First-principles data

Calculations on trigonal Zn3S2Se in P3m1 (+1.2% (11-20) biaxial strain) with PBE+D3(BJ) yield a V/N of 21 A^3/atom.
With DFT (r2SCAN), we obtain for tetragonal MgLa2O4 in I4/mmm (+1.6% (001) biaxial strain) a strain along the (001) plane normal of -1.127 %.
Calculations on orthorhombic MnFe2PdB2 in Cmm2 (+3% (100) biaxial strain) with PET-OMat-S (machine-learned potential) yield a strain energy of 16.77 meV atom⁻¹ and a half-trace of the in-plane stress tensor (compression negative) of 8.827 GPa.
With DFT (PBEsol), we obtain for orthorhombic HfTiN in Cmmm a maximum distance from Ti to its first-shell neighbors of 2.094 Å.
With SevenNet-l3i5 (machine-learned potential), we obtain for Ca2LaNbO6 in Fm-3m a lowest Γ-point phonon frequency excluding acoustic modes (imaginary reported as negative) of -235.8 cm⁻¹.
With hybrid DFT (HSE06), we obtain for orthorhombic BaHfV2O7 in Imma a net magnetic moment μ of 0.2 μ_B/atom.
Calculations on rhombohedral K2CaC2O6 in R-3m with SCAN yield an electron band mass of 0.78 m_0.
In the lab, unstrained CdCO3 (R-3c) shows a refractive index of 1.605 (at 589 nm, along c, tabulated mineral optical data). With DFT (PBE), we obtain for otavite (CdCO3) in R-3c (-3.6% equibiaxial strain in (10-10), other strain components zero) a lowest Γ-point phonon frequency excluding acoustic modes (imaginary reported as negative) of 63.09 cm⁻¹, an average high-frequency dielectric constant of 3.331 and an orientationally averaged refractive index in the long-wavelength limit of 1.825.
Calculations on Sc2MoN2O2 in P-6m2 (at 2.5 GPa) with DFT (r2SCAN) (remark: doubtful) yield a spin polarization near EF of -44.88 %.
With DFT (LDA), we obtain for YScTa2O8 in C2 (+6.75% shear strain between [100] and [010]) (remark: doubtful) a directionally averaged hole effective mass (harmonic mean) of 2.224 m_0.
With DFT (r2SCAN), we obtain for BaSrMn2O6 in Fm-3m (remark: not the ground state) a net magnetic moment μ of 0.6 μ_B/atom.
With DFT (PBEsol), we obtain for monoclinic In2Ga2PAs3 in Pm (remark: without LO-TO splitting) an ω_max(Γ) of 336 cm⁻¹.
In experiments on CaI2 (P-3m1), the refractive index is 1.8 (at 410 nm). Calculations on CaI2 in P63mc with PBE+D3(BJ) yield a lowest Γ-point phonon frequency excluding acoustic modes (imaginary reported as negative) of 19.13 cm⁻¹, an average high-frequency dielectric constant of 3.871, an orientationally averaged refractive index in the long-wavelength limit of 1.968 and an extraordinary minus ordinary refractive index of -0.069.
With PBE+U, we obtain for orthorhombic K5MnF9 in Pmc21 a V/N of 18 A^3/atom.
With DFT (r2SCAN), we obtain for Fe3Co3O8 in R-3m a largest on-site spin moment of 4.090 μ_B.
In experiments on MoO3 (Pnma), the band gap is 3.0 eV (orthorhombic layered). Calculations on molybdite (MoO3) with vdW-DF-cx yield a calculated bandgap of 1.8 eV.
Calculations on Ta2O5 in Cmmm with GLLB-SC (remark: doubtful) yield an electron band mass of 0.54 m_0.
Calculations on InGa3SeS3 in P3m1 with DFT (LDA) yield a V/N of 23 A^3/atom.
In experiments on NbSi2 (P6422), the density is 5.45 g/cm³ (pycnometric, pycnometry) and a = 4.78, c = 6.57 Å (CrSi2 type). With DFT (PBE), we obtain for C40 NbSi2 in P6422 a ρ_calc of 5.598 g cm⁻³, an average nearest-neighbour interatomic distance of 2.589 Å, a lattice constant a of 4.813 Å, a cell parameter along the c axis of 6.611 Å and a mean bond length between the Nb site and its 10 nearest neighbours of 2.717 Å.
Calculations on monoclinic ordered GeS0.25Se0.75 in Pm (+3.6% uniaxial strain parallel to [100]) with HSE06@PBE yield a calculated minimum direct energy gap of 1.830 eV.
With DFT (PBE), we obtain for monoclinic TiNiGeSi in Pm a V/N of 15 A^3/atom.
Calculations on tetragonal LaGdV2O6 in P4/mmm with hybrid DFT (HSE06) (remark: not the ground state) yield a largest on-site spin moment of 7.014 μ_B.
Calculations on Ga3B3N5As in P3m1 with optB88-vdW yield a DOS near EF (about ±0.4 eV) of 0.106 states/eV per atom.
With RPBE+D3, we obtain for cubic AlB3As4 in P-43m (-3% (001) biaxial strain) a directionally averaged hole effective mass (harmonic mean) of 0.226 m_0, a strain energy of 20.84 meV atom⁻¹ and a half-trace of the in-plane stress tensor (compression negative) of -7.131 GPa.